Simulation summary

crystal; space group; case; method; remark; result; experimental value
TiWAl6; No. 123; -; PET-OMat-S (machine-learned potential); without LO-TO splitting; highest optical phonon frequency at Γ 365 1/cm; -
alpha-Mg3Bi2; P-3m1; -; GGA-PBEsol; doubtful: the cell isn't fully relaxed; mean atomic volume 28.9 Å3/atom; -
ZrTaNbN3; No. 38; uniaxial strain ε = +1.5% along [100]; GGA-PBEsol; -; "electronic DOS in a window of about ±0.4 eV centered on the Fermi energy 0.324 states/eV per atom; E(ε) − E(0) 3.859 meV per atom; stress along the uniaxial loading direction (positive for tension) 7.974 GPa"; -
SnSiC2; No. 156; -; GGA-PBEsol; -; "directional harmonic mean hole mass ⟨1/mh*⟩⁻¹ 0.469 mₑ; VRH shear modulus G 116.3 GPa; Young's modulus (Voigt–Reuss–Hill average) 283.9 GPa; stiffness matrix element C11 334.2 GPa; stiffness matrix element C12 95.17 GPa"; -
Pb2HfTiO6; No. 225; +1% (001) biaxial strain; LDA; doubtful; CBM effective mass 0.78 mₑ; -
GeSSe; No. 5; -; PET-OMat-S+D3(BJ) (machine-learned potential); -; mean atomic volume 24.6 Å3/atom; -
TiZr2WSi4; No. 25; -; MACE-MPA-0 (machine-learned potential); -; mean atomic volume 16.5 Å3/atom; -
Nb2WMoS8; No. 25; -1% (010) biaxial strain; r2SCAN+D3(BJ); -; mean atomic volume 18.4 Å3/atom; -
EuPt4Tl2In2; No. 194; -; PBE+U; -; net magnetic moment μ 0.78 Bohr magnetons per atom; -
CuGaF4; No. 166; -; LDA; -; net magnetic moment μ 0.01 Bohr magnetons per atom; -
Cs2AuAlI6; No. 123; -; GGA-PBE; -; "volumetric mass density 5.093 g cm⁻³; mean nearest-neighbour distance 3.087 Å; cell length a 5.800 Å; lattice parameter c 12.13 Å; ⟨d⟩ from the Au site to its 6 NNs 3.049 Å"; -
Au2SO4; No. 70; -; HSE; -; calculated minimum direct band gap 2.560 eV; -
GaAl2AsSb2; No. 156; +2% (11-20) biaxial strain; GGA-PBE; -; "cell length a 4.341 Å; lattice parameter c 10.71 Å; volumetric mass density 4.267 g cm⁻³; mean nearest-neighbour distance 2.607 Å; distance from gallium to the closest atom in its first coordination shell 2.666 Å; longest Ga–neighbour distance in the first coordination sphere 2.719 Å"; -
CuNbO3; R-3; -; GGA-PBEsol; -; calculated minimum direct band gap 1.197 eV; CuNbO3 (C2/m): smallest direct gap 2.09 eV (powder, diffuse reflectance)
Ni2GeSi; P21/m; +1.2% biaxial strain in the (001) plane; GGA-PBEsol; -; "longest Si–neighbour distance in the first coordination sphere 2.405 Å; (001) out-of-plane strain -1.235 %"; -
CuNi3In2; No. 187; -; SCAN; -; electronic DOS in a window of about ±0.2 eV centered on the Fermi energy 0.470 states/eV per atom; -